At the optB88-vdW level, pyrite-type CdS2 (space group Pa-3) (+3% uniaxial strain along [111], other dimensions held) shows a calculated lowest direct band-gap energy E$_{dir}$ of 1.243 eV. At the GW (G₀W₀@PBE) level, ScAlP2 (space group P3m1) (at 4 GPa) shows a calculated band gap E$_g$ of 2.5 eV. According to GGA-PBE, FeNiB2 (space group Pmn21) (-0.75% uniaxial strain along [100]) (remark: doubtful) has a mean density of states in a window of roughly ±0.2 eV centred on E$_F$ of 0.438 states/eV per atom. At the SevenNet-l3i5+D3(BJ) (machine-learned potential) level, ordered NaTa$_{0.5}$Nb$_{0.5}$O$_3$ (space group P4mm) (remark: without LO-TO splitting) shows a top zone-centre optical mode of 875 cm^-1. According to GGA-PBEsol, GaAl2Sb3 (space group Cc) has a relative energy E$_{rel}$ (reference: Imm2 ordering) of -0.069 meV/atom. According to rigid-ion Morse (force field), ordered Mg$_{0.4}$Zn$_{0.6}$O (space group I$\bar{4}$m2) has an elastic stiffness c44 of 63.67 GPa. According to GGA-PBE, K4 O5 Sb2 (space group Amm2) has a calculated band gap E$_g$ of 0.0 eV. According to PET-MAD-S 1.6 (machine-learned potential), fluorite-type cobalt disilicide (under biaxial strain of +0.8% in the (001) plane) (remark: without LO-TO splitting) has a top zone-centre optical mode of 320 cm^-1. At the SevenNet-0+D3(BJ) (machine-learned potential) level, Al2 O6 Sc1 Y1 (space group P2$_1$/c) shows a G$_{Hill}$ of 67.49 GPa and an isotropic Young's modulus in the Voigt–Reuss–Hill (VRH) scheme of 175.2 GPa. According to WC, Au4 La1 O8 Rb1 (space group I$\bar{4}$) (-3.6% equibiaxial strain in (001), other strain components zero) (remark: doubtful: the k-points may have missed a band edge, or a crossing of bands) has an effective mass of electrons of 1.14 mₑ. According to GGA-PBEsol, La2BiSb3 (space group Aem2) (-3% biaxial strain in the (001) plane, other dimensions held) has a mean NN distance of 3.064 Å, a distance from lanthanum to the closest atom in its first coordination shell of 3.171 Å and a longest La–neighbour distance in the first coordination sphere of 3.426 Å. At the GGA-PBEsol level, Li2PdIn (space group F-43m) shows a lowest zone-center optical phonon frequency (negative if imaginary) of 144.0 cm^-1. At the PBE+D3(BJ) level, Nb1 S2 Se2 Sn1 (space group P3m1) shows a density of 5.646 g/cc, a mean NN distance of 2.585 Å, a lattice parameter a of 3.507 Å, a lattice constant c of 11.97 Å and a Nb-site bond length averaged over the 6 nearest neighbours of 2.561 Å. According to MACE-MPA-0 (machine-learned potential), dicalcium iron hexahydride (space group Fm$\bar{3}$m) has a lowest zone-center optical phonon frequency (negative if imaginary) of 196.7 cm^-1. At the PET-MAD-S 1.6 (machine-learned potential) level, C2 Si1 Ta1 (space group P6$_3$mc) shows an elastic stiffness c44 of 74.56 GPa. According to revTPSS, Br1 I2 Pb1 Rb1 (space group Pmmm) (6 GPa) has an average volume per atom of 35 Å^3/atom. At the PBE0@PBE level, Ca1 Mo1 O6 Sr2 (space group Fm$\bar{3}$m) (3 GPa) shows a calculated lowest direct band-gap energy E$_{dir}$ of 4.649 eV. When Ca1 Mo1 O6 Sr2 (P21/c) at ambient pressure is measured, the optical gap is 2.7 eV (at room temperature, from the onset of optical absorption). At the revTPSS level, ordered AlP$_{0.2}$As$_{0.8}$ (space group R3m) (under biaxial strain of +1% in the (0001) plane) shows a hole eff. mass (directional harmonic avg.) of 0.279 mₑ, a strain energy per atom of 2.275 meV/atom and an average of the two in-plane principal stresses (tension taken as positive) of 1.613 GPa. At the GGA-PBE level, As2 Ba1 Cu1 Ru1 (space group I$\bar{4}$m2) (uniaxial strain ∥ [001]: +3%) shows a mean density of states in a window of roughly ±0.2 eV centred on E$_F$ of 0.777 states/eV per atom, a strain energy per atom of 2.705 meV/atom and a uniaxial stress (+ tensile, − compressive) of 1.351 GPa. At the GGA-PBE level, As1 Au2 O8 P1 (space group C2) (under biaxial strain of +1.5% in the (001) plane) shows an average volume per atom of 16 Å^3/atom. At the r²SCAN level, ordered Fe$_2$Al$_{0.5}$Ga$_{0.5}$O$_4$ (space group F$\bar{4}$3m) shows an average volume per atom of 10 Å^3/atom. According to AM05, Cu1 S1 Se1 V1 (space group Pmm2) (under biaxial strain of -0.5% in the (001) plane) has a calculated band gap E$_g$ of 0.0 eV. At the LDA level, MgSnO2 (space group P4mm) shows an effective mass of electrons of 0.58 mₑ. According to LDA, Al2 N1 P1 (space group P$\bar{6}$m2) has a lowest zone-center optical phonon frequency (negative if imaginary) of -315.4 cm^-1. According to revPBE, Bi1 Ga1 O3 (space group R$\bar{3}$) (remark: doubtful: it relaxed to a cell whose proportions differ from the given one's by over 8%) has a lowest zone-center optical phonon frequency (negative if imaginary) of 97.98 cm^-1. At the GGA-PBE level, Ag6 Mo1 O8 Si1 (space group R3) shows a formation energy from the elements of -1.0 eV atom⁻¹. At the revTPSS level, zirconium(III) nitride (space group P6$_3$/mmc) (remark: doubtful) shows a mean Fermi velocity ⟨v$_F$⟩ of 4.776 10⁵ m/s. According to r²SCAN+rVV10, zinc blende indium monophosphide (space group F$\bar{4}$3m) has a calculated band gap E$_g$ of 1.1 eV. In the lab, it shows a band gap of 1.35 eV (cubic (-43m)). At the GGA-PBEsol level, BaSrTi2O6 (space group P4/mmm) shows a calculated band gap E$_g$ of 1.8 eV. When Ba0.5Sr0.5TiO3 (alloy, Pm-3m) is measured, the optical gap is 3.05 eV (film, spin-coated at 5500 rpm on Si, annealed at 850 C, Tauc plot from reflectance). According to optB88-vdW, Al1 Ta4 Te8 (space group F$\bar{4}$3m) (remark: doubtful: it includes the strain energy of another functional's geometry) has a formation energy from the elements of -0.3 eV atom⁻¹. According to GGA-PBEsol, vanadium monoboride (space group Fm$\bar{3}$m) has a N(E$_F$) of 0.266 states/eV per atom, a mean Fermi velocity ⟨v$_F$⟩ of 4.290 10⁵ m/s, a G$_{Hill}$ of 151.1 GPa, an isotropic Young's modulus in the Voigt–Reuss–Hill (VRH) scheme of 376.9 GPa, an elastic stiffness c11 of 591.1 GPa and an elastic stiffness c12 of 76.89 GPa. According to GGA-PBE, Al4 N1 P3 (space group P$\bar{4}$3m) (remark: doubtful) has an effective mass of electrons of 0.22 mₑ.